Computed values

CrMoO6 (P4mm); PBE (remark: doubtful: it relaxed to a cell whose proportions differ from the given one's by over 8%); formation energy -1.62 eV/atom
V3Mn3Sn2 (Amm2, orthorhombic), biaxially strained by +1.6% in the (001) plane, cell otherwise fixed; LDA (remark: doubtful); density of states within about 0.2 eV of the Fermi level 0.938 states/eV per atom; spin polarisation near the Fermi level 23.35 %; largest spin moment on one atom 1.993 μB
AgLi7O4 (R-3m, rhombohedral); PBEsol; volume 12.5 Å³/atom
Eu3In2O5F2 (I4/mmm, tetragonal); LDA+U; largest spin moment on one atom 6.777 μB
4H-SiC (P63mc); revPBE; mean electron effective mass 0.35 m_e; vs experiment: electron mass = 0.4 m_e (4H, per valley with 3 valleys, used for Richardson constant on (0001))
VCoSi (F-43m, cubic); PBE; hole mass (harmonic mean over directions) 0.697 m_e
ABW-type CsAlSiO4, sheared by +3.6% between the [010] and [001] axes; HSE06; calculated smallest direct gap 6.435 eV
PbZrO3 (Amm2, orthorhombic), uniaxial strain ∥ [010]: +2%, transverse dimensions constant; PBE; mean electron effective mass 0.37 m_e
Mo3Fe3N (Fd-3m), -3% uniaxial strain along [110]; MACE-MPA-0 (machine-learned potential) (remark: not the ground state); volume 11.9 Å³/atom
Nb2O5 (I4/mmm); PBE; calculated band gap 1.00 eV; vs experiment: Nb2O5 (phase not stated): band gap = 3.4 eV (approximate)
HgTe (P3221), +0.75% biaxial strain in the (0001) plane; PET-MAD-S 1.6 (machine-learned potential); volume 33.6 Å³/atom; vs experiment: unstrained HgTe (F-43m): volume = 34.01 Å³/atom (diffraction)
TiCl4 (P2/c, monoclinic), using the ZrCl4 cell parameters; optB88-vdW (remark: doubtful); mean electron effective mass 5.00 m_e
Mg2ZnCdO4 (P-4m2, tetragonal), -1% [110] uniaxial strain; PBEsol; mean transverse strain 0.440 %
Mn3CoNi8 (Pmmm, orthorhombic); PBE; net magnetic moment 1.16 μB/atom
Ta3Nb2C5 (R-3m, rhombohedral), biaxially strained by +1% in the (0001) plane, cell otherwise fixed; PBE; density of states within about 0.2 eV of the Fermi level 0.357 states/eV per atom; energy relative to the unstrained cell 5.191 meV/atom; mean in-plane stress, positive in tension 7.167 GPa
Ga2PAs (P-4m2), +0.75% shear strain between [110] and [001]; PBE (remark: doubtful); mean electronic relative permittivity 12.81; long-wavelength refractive index (mean over directions) 3.579
SbB5N6 (R32); PBE+D3(BJ); volume 10.4 Å³/atom
ScNbO4 (P-4m2, tetragonal); HSE06; calculated smallest direct gap 3.458 eV; vs experiment: ScNbO4 (monoclinic wolframite-type, P2/c): band gap = 4.8 eV (powder, UV-vis diffuse reflectance)
CdCo2O3 (C2/m, monoclinic), -1% biaxial strain parallel to (001); PBE; lattice constant a 5.490 Å; lattice constant b 3.104 Å; lattice constant c 7.488 Å; density 7.245 g/cm³; mean distance to the nearest neighbour 2.115 Å; shortest distance from Cd to its first shell of neighbours 2.363 Å
Cu2WS4, isolated sheet; PBEsol; electron affinity 4.08 eV
ZnSnO3 (R32); MACE-MPA-0 (machine-learned potential); elastic constant C44 46.32 GPa; Poisson's ratio (Hill average) 0.357; longitudinal speed of sound in a polycrystal 5.860 km/s; transverse speed of sound in a polycrystal 2.766 km/s; elastic Debye temperature 406.6 K
VZr2S2Se4 (C2/m); PBE+D3(BJ); mean distance from the Zr site to its 6 nearest neighbours 2.643 Å
Fe3SSe2 (P-3m1, trigonal); SevenNet-l3i5 (machine-learned potential); formation energy -0.14 eV/atom
MnFePt6 (P4/mmm); PET-OMat-S (machine-learned potential); bulk modulus 194 GPa
Be3ZnO3Se (Pm), -0.75% uniaxial strain along [100]; PBEsol; mean electron effective mass 0.37 m_e
In2AlP2Sb (Imm2, orthorhombic), +1.5% biaxial strain parallel to (100); r²SCAN+SOC; calculated smallest direct gap 0.455 eV
L12 FeNi3, +0.5% [111] uniaxial strain; PBEsol; net magnetic moment 1.19 μB/atom; vs experiment: unstrained FeNi3 (Cu3Au type, Pm-3m): saturation moment per atom = 1.2 μB (ordered, approximate)
W3GeSi5 (Cm, monoclinic), -1% biaxial strain parallel to (010); PBEsol (remark: doubtful); density of states within about 0.2 eV of the Fermi level 0.094 states/eV per atom
rutile TaO2 (P42/mnm); PBE; volume 12.0 Å³/atom; vs experiment: TaO2 (I41/a): volume = 11.31 Å³/atom (diffraction)
Fe4Co3Pt (Cmmm, orthorhombic); PBEsol; calculated band gap 0.00 eV
wurtzite InAs (P63mc), -2.4% biaxial strain in the (11-20) plane; SevenNet-l3i5 (machine-learned potential) (remark: without LO-TO splitting); highest zone-center phonon frequency 207 cm-1; vs experiment: InAs (P63mc): highest zone-centre phonon = 217.2 cm⁻¹ (nanostructure, 78 K, Raman scattering)
ZrSi (Cmmm); PBEsol; calculated band gap 0.00 eV; vs experiment: ZrSi (B27, Pnma): band gap = 0 eV (metallic, no gap)